Calculated properties

1. Cs2AgAlCl6 [Fm-3m]: hybrid DFT (HSE06) theoretical minimum direct energy gap 3.755 eV
2. Y2In2Se5S [Cm], -3% uniaxial strain along [001]: HSE06+D3(BJ) atomic volume 26.6 Å^3/atom
3. In2NiPd [P4/mmm, No. 123]: MS2 theoretical VBM–CBM gap 0.00 eV
4. LiMn3S4F2 [P-3m1], +2% uniaxial strain along [11-20]: DFT (LDA) total magnetic moment per atom 1.19 μB/atom
5. GaPtTa [F-43m, No. 216]: DD-r2SCANH theoretical VBM–CBM gap 1.48 eV
6. Al2Co3Nb [P4/mmm, No. 123], at 5 GPa: DFT-PBEsol lowest ω_opt(Γ) (< 0 if imaginary) 141.3 cm-1
7. Ga2InAlS4Se2 [P1, No. 1], +1.6% uniaxial strain along [010]: hybrid DFT (HSE06) (remark: without LO-TO splitting) highest optical phonon frequency at Γ 433 cm-1
8. Zn2Pt6N [Fm-3m, No. 225], on the lattice of Ni6Zn2N: r2SCAN-L mean density of states in a window of roughly ±0.2 eV centred on E_F 0.466 states/eV per atom
9. MnSr2TeO6 [I4/m, No. 87]: EV93 (remark: not the ground state) theoretical VBM–CBM gap 0.55 eV
10. RhMoV2 [Fm-3m, No. 225]: DFT-PBEsol heat of formation -0.22 eV per atom
11. Zn2NbZr3 [P4/mmm, No. 123]: hybrid DFT (HSE06) mean density of states in a window of roughly ±0.2 eV centred on E_F 0.785 states/eV per atom, G_Hill 25.44 GPa, polycrystalline Young's modulus (Hill) 70.73 GPa, elastic stiffness coefficient c11 123.6 GPa, elastic stiffness coefficient c12 119.3 GPa, elastic stiffness coefficient c13 90.26 GPa
12. Mn3Sr2As2O2 [I-4m2, No. 119]: DFT-PBEsol heat of formation -1.34 eV per atom
13. SrRhSn [P4/nmm]: AM05 (remark: doubtful: it includes the strain energy of another functional's geometry) heat of formation -0.59 eV per atom
14. AlGaCuTi [Pmmm, No. 47]: hybrid DFT (HSE06) lowest ω_opt(Γ) (< 0 if imaginary) 133.0 cm-1
15. rutile GeO2 [P4_2/mnm, No. 136]: DSH theoretical VBM–CBM gap 5.13 eV; vs experimental value: band gap 4.68 eV (rutile, 10 K, optical absorption)
16. CdNi6V [P4/mmm, No. 123]: PET-OMat-S (machine-learned potential) heat of formation -0.09 eV per atom
17. MoS3 [Imma, No. 74], +2% biaxial strain in the (001) plane: DFT (r2SCAN) atomic volume 19.6 Å^3/atom
18. Mn2Ge3S2Se3 [R3m], at 0.5 GPa: hybrid DFT (HSE06) total magnetic moment per atom 1.00 μB/atom
19. ZnMgCdSSe2 [Cc, No. 9]: DFT (r2SCAN) minimum first-shell distance around Zn 2.338 Å, longest Zn–neighbour distance in the first coordination sphere 2.472 Å
20. Ga3In2BSb6 [Pmm2, No. 25]: PET-OMat-S (machine-learned potential) (remark: metallic, and in good metals electrons carry most of the heat; the lattice part leaves out scattering by electrons, so may be too high) lowest ω_opt(Γ) (< 0 if imaginary) 32.03 cm-1, isotropic average of the lattice thermal conductivity tensor at 300 K 6.523 W/m·K, Tr(κ_L)/3 at 300 K with zero isotopic mass variance 6.598 W/m·K
21. hcp Ru [P6_3/mmc, No. 194], +3% uniaxial strain along [0001]: DFT (r2SCAN) atomic volume 13.7 Å^3/atom; vs experimental value: unstrained Ru (P63/mmc): volume 13.55 Å³/atom (diffraction)
22. RbCN [Pmmn]: PET-MAD-S 1.6+D3(BJ) (machine-learned potential) atomic volume 25.7 Å^3/atom
23. NiRuSc2 [P4/mmm, No. 123]: vdW-DF-cx atomic volume 15.7 Å^3/atom
24. Nb3SeO8 [C2/m, No. 12]: rVV10 lowest ω_opt(Γ) (< 0 if imaginary) -326.8 cm-1
25. BiMg4SbAs2O12 [Amm2, No. 38]: r2SCAN+D4 average electron effective mass 0.82 mₑ
26. Ba4PoTe3 [Pm-3m]: DFT-PBEsol heat of formation -1.73 eV per atom
27. MgZnO2 [I41/amd]: DFT-PBEsol (remark: doubtful: two programs disagree under PBEsol) c-axis component of the lattice thermal conductivity tensor at 300 K 13.18 W/m·K
28. MgCaSrPSb [Cmc2_1, No. 36]: DFT-PBEsol (remark: without LO-TO splitting) highest optical phonon frequency at Γ 311 cm-1
29. GaTi3C [Cmcm, No. 63], -2.4% uniaxial strain along [001]: DFT (r2SCAN) mean density of states in a window of roughly ±0.2 eV centred on E_F 0.618 states/eV per atom, strain-induced change in total energy 7.991 meV/atom, σ (uniaxial, tension positive) -7.673 GPa
30. LiIn3 [I4/mmm]: hybrid DFT (HSE06) theoretical VBM–CBM gap 0.00 eV
31. Mg2AsN3 [Cmc21]: DFT-PBEsol total (electronic + ionic) dielectric constant 9.2
32. Fr4SeS5 [Cm, No. 8]: hybrid DFT (HSE06) theoretical minimum direct energy gap 2.292 eV